Computed values

- Ba<sub>2</sub>CaBN<sub>3</sub> [P4/mmm, tetragonal]: r2SCAN calculated band gap 1.28 eV
- orthorhombic CsMgH<sub>3</sub>: r2SCAN Bader charge of H -0.81 e
- Tl<sub>5</sub>In<sub>3</sub>Se<sub>8</sub> [P-42m, tetragonal]: r2SCAN+rVV10 volume 28.0 Å³/atom
- Li3LuIn2Pb2 [Pmmm]: r2SCAN volume 23.6 Å³/atom
- Li<sub>3</sub>Zn<sub>2</sub>Sn<sub>4</sub> [P6<sub>3</sub>/mmc, hexagonal]: PBE formation energy -0.26 eV/atom
- RbNbS<sub>2</sub> [P6<sub>3</sub>/mmc, hexagonal]: r2SCAN shear modulus 47 GPa, Young's modulus 117 GPa
- NaLiBeF4 [P-3m1]: r2SCAN density 2.66 g/cm³, energy above competing phases 77 meV/atom, cohesive energy 4.64 eV/atom
- LiRu4ZnP4 [Cmmm]: r2SCAN formation energy -0.59 eV/atom
- CaGd<sub>2</sub>O<sub>4</sub> [Fd-3m, cubic]: r2SCAN volume 16.5 Å³/atom
- BaMnF<sub>4</sub> [Cmc2<sub>1</sub>, orthorhombic]: r2SCAN+rVV10 density 4.79 g/cm³, cohesive energy 5.12 eV/atom; vs lab value: density = 4.59 g/cm³
- Sc<sub>2</sub>InGa [Pmmm, orthorhombic]: r2SCAN density 5.57 g/cm³, energy above competing phases 47 meV/atom, cohesive energy 3.90 eV/atom, states at Fermi level 0.58 per eV per atom
- NaInPo<sub>2</sub> [I-42d, tetragonal]: r2SCAN+rVV10 formation energy -0.50 eV/atom
- ScPtIn [P-62m, hexagonal], treated as non-magnetic: r2SCAN calculated band gap 0.00 eV
- α-BiBr: HSE06 calculated band gap 1.01 eV; vs lab value: band gap = 0.26 eV (4.2 K, scanning tunnelling spectroscopy away from step edges)
- RbAgFeF<sub>6</sub> [Pmmm, orthorhombic]: r2SCAN+U largest atomic moment 4.02 μB, magnetisation 0.00 T, size of the spin polarisation at Fermi level 0.0 %, lead of parallel spins over the best other order -83 meV per magnetic atom
- Na<sub>2</sub>ZnO<sub>2</sub> [Ibam, orthorhombic], compare: structure: RPBE against the same structure energy in RPBE above the lower structure in its try's report 17 meV per atom
- CaBN [Cmcm, orthorhombic]: r2SCAN volume 12.6 Å³/atom
- SmMoO3 [Pnma]: r2SCAN formation energy -2.79 eV/atom
- CsV<sub>2</sub>S<sub>2</sub>F [P4/mmm, tetragonal]: r2SCAN volume 21.2 Å³/atom
- TiGe<sub>2</sub>O<sub>6</sub> [C2, monoclinic]: PBE net magnetic moment 0.00 μB/atom
- Be11C4N2 [Amm2]: r2SCAN net magnetic moment 0.00 μB/atom
- Cs<sub>2</sub>(OH)Br [P2<sub>1</sub>/m, monoclinic]: r2SCAN+rVV10 net magnetic moment 0.00 μB/atom
- BaNi<sub>2</sub>F<sub>6</sub> [P4/mmm, tetragonal]: r2SCAN+U calculated band gap 5.06 eV
- BeV2F6 [P21]: r2SCAN+U density 3.54 g/cm³
- TiFeP [Pnma, orthorhombic]: r2SCAN volume 12.2 Å³/atom
- Re<sub>4</sub>Os<sub>5</sub>Pd [Cm, monoclinic], treated as non-magnetic: r2SCAN density 20.93 g/cm³, cohesive energy 7.51 eV/atom, states at Fermi level 0.614 per eV per atom
- MnTiO<sub>3</sub> [R3c, rhombohedral]: r2SCAN+U volume 10.8 Å³/atom; vs lab value: MnTiO3 (R-3): volume = 10.89 Å³/atom (diffraction)
- Zr<sub>3</sub>Fe<sub>3</sub>Ga<sub>2</sub>Si [P-62m, hexagonal], treated as non-magnetic: PBE formation energy -0.49 eV/atom
- Sr<sub>2</sub>HoWO<sub>6</sub> [C2/m, monoclinic]: r2SCAN+U formation energy -3.17 eV/atom
- B<sub>2</sub>O<sub>3</sub> [Cc, monoclinic]: r2SCAN volume 10.6 Å³/atom; vs lab value: B2O3 (P3121): volume = 9.05 Å³/atom (diffraction)
- Cs<sub>3</sub>KHgSe<sub>3</sub> [P-62c, hexagonal]: r2SCAN+rVV10 density 4.56 g/cm³, energy above competing phases 61 meV/atom, cohesive energy 2.61 eV/atom
- Li<sub>2</sub>MgPb [F-43m, cubic]: r2SCAN formation energy -0.34 eV/atom